{"formula": "La5Sb3", "sg": "P6_3/mcm", "xc": "r²SCAN+rVV10", "remark": "the magnetic order is undecided", "maximum local magnetic moment [μB]": 0.29, "saturation magnetic polarisation Js [T]": 0.07, "modulus of the electron spin polarization P(EF) [%]": 16, "FM stabilisation energy against the most favourable competing order [meV per magnetic atom]": 1}
{"formula": "CsMn2AsS", "sg": "P4/mmm", "xc": "r²SCAN+rVV10", "maximum local magnetic moment [μB]": 3.93, "saturation magnetic polarisation Js [T]": 0.00, "FM stabilisation energy against the most favourable competing order [meV per magnetic atom]": -463}
{"formula": "MnPdGe", "sg": "P4/nmm", "xc": "r2SCAN", "maximum local magnetic moment [μB]": 3.76, "saturation magnetic polarisation Js [T]": 0.87, "modulus of the electron spin polarization P(EF) [%]": 23, "FM stabilisation energy against the most favourable competing order [meV per magnetic atom]": 7, "measured": "MnPdGe (P-62m): net moment = 1.17 μB/atom (at 6 K)"}
{"formula": "Mn7Pd9", "sg": "I4/mmm", "xc": "r2SCAN", "maximum local magnetic moment [μB]": 4.17, "saturation magnetic polarisation Js [T]": 0.22, "modulus of the electron spin polarization P(EF) [%]": 28, "FM stabilisation energy against the most favourable competing order [meV per magnetic atom]": -149}